{"formula": "TiNF", "sg": "#216", "xc": "rSCAN", "lowest zone-center optical phonon frequency (negative if imaginary) [cm⁻¹]": 200.8}
{"formula": "CrSnO4", "sg": "P21/c", "xc": "PBE+U", "unit cell dimension a [angstrom]": 6.853, "length of lattice vector b [angstrom]": 7.825, "c-axis lattice parameter [angstrom]": 8.663, "angle between the a and c axes of the conventional cell [deg]": 125.7}
{"formula": "HoLaCo10", "sg": "#44", "xc": "PBE", "ΔHf [eV/atom]": -0.07}
{"formula": "Ag4SiCO6", "sg": "#5", "xc": "LAK", "remark": "doubtful: it includes the strain energy of another functional's geometry", "ΔHf [eV/atom]": -1.15}
{"formula": "CsTlP2S6", "sg": "#44", "case": "+2.4% (100) biaxial strain, out-of-plane dimension fixed", "xc": "PBEsol", "average nearest-neighbor distance [angstrom]": 2.297, "shortest bond length from S to its first coordination sphere [angstrom]": 1.981, "longest S bond length in the first coordination shell [angstrom]": 2.152}
{"formula": "Ti4Si3Ge", "sg": "P2/m", "case": "-1.6% uniaxial strain along [001]", "xc": "SevenNet-l3i5 (machine-learned potential)", "remark": "doubtful", "ΔE vs. the undeformed cell [meV/atom]": 0.878, "uniaxial normal stress (compression negative) [GPa]": -1.101}
{"formula": "Cd2GaTaBi4", "sg": "#25", "xc": "r2SCAN", "ΔHf [eV/atom]": 0.36}
{"formula": "Ag2FeGeO4", "sg": "Pc", "xc": "r2SCAN", "net magnetic moment μ [μB/atom]": 0.53}
{"formula": "B2 RuAl", "lab value": "volume 13.39 Å³/atom (diffraction)", "xc": "LDA", "V/N [Å^3/atom]": 12.9}
{"formula": "RuNiGe2", "sg": "#123", "case": "+3% (001) biaxial strain, out-of-plane dimension fixed", "xc": "PBE", "average nearest-neighbor distance [angstrom]": 2.643, "shortest bond length from Ge to its first coordination sphere [angstrom]": 2.629, "longest Ge bond length in the first coordination shell [angstrom]": 3.145}
{"formula": "Fe2Co3Pd3", "sg": "P-4m2", "xc": "PBE", "net magnetic moment μ [μB/atom]": 1.47}
{"formula": "sulvanite Cu3NbS4", "sg": "#215", "xc": "LDA", "CBM effective mass [m_0]": 1.21}
{"formula": "BeGeCTe", "sg": "#24", "case": "uniaxial [100] strain of -0.8%", "xc": "r2SCAN", "longest Te bond length in the first coordination shell [angstrom]": 2.592, "average transverse strain [%]": 0.271}
{"formula": "Hf4SSe6Te", "sg": "#156", "case": "uniaxial [1-100] strain of +1.5%", "xc": "PBE+D3(BJ)", "remark": "doubtful", "density of states within about 0.4 eV of the Fermi energy [states/eV per atom]": 0.132}
{"formula": "VSnSe4", "case": "2D form, in-plane uniaxial ε = +1%, ⊥ shortest lattice translation", "xc": "WC", "computed energy gap [eV]": 0.00}
{"formula": "Li2TaNbO6", "sg": "#83", "xc": "PBEsol", "V/N [Å^3/atom]": 11.3}
{"formula": "ScCuMn2S4", "sg": "#123", "xc": "SCAN", "net magnetic moment μ [μB/atom]": 1.04}
{"formula": "Co2Ni3Si10", "sg": "#139", "case": "(001) plane strained biaxially by -3%", "xc": "optB88-vdW", "computed energy gap [eV]": 0.00}
{"formula": "Hg2Mg4Se5Te", "sg": "#156", "xc": "SevenNet-l3i5 (machine-learned potential)", "elastic stiffness c44 [GPa]": 12.87, "νH": 0.344, "polycrystalline P-wave velocity [km s⁻¹]": 3.528, "S-wave velocity of the polycrystalline material [km s⁻¹]": 1.720, "Debye temperature from elastic constants [K]": 186.5}
{"formula": "NaSbTe2", "sg": "#166", "case": "uniaxial [0001] strain of +3.6%", "xc": "LDA", "V/N [Å^3/atom]": 30.3}
{"formula": "CsAu", "sg": "#221", "case": "cell parameters taken from RbAu", "xc": "LDA", "remark": "without LO-TO splitting", "ω_max(Γ) [cm⁻¹]": 85}
{"formula": "MgGeO3", "sg": "R32", "case": "+2.4% biaxial strain in the (0001) plane, other dimensions held", "xc": "PBEsol", "remark": "doubtful", "hole effective mass (harmonic mean over directions) [m_0]": 2.304, "ΔE vs. the undeformed cell [meV/atom]": 14.13}
{"formula": "SiSn", "sg": "#186", "case": "(0001) plane strained biaxially by +1%", "xc": "optB88-vdW", "lowest zone-center optical phonon frequency (negative if imaginary) [cm⁻¹]": 41.66}
{"formula": "Be2YN2Cl", "sg": "#187", "xc": "PBE", "CBM effective mass [m_0]": 1.06}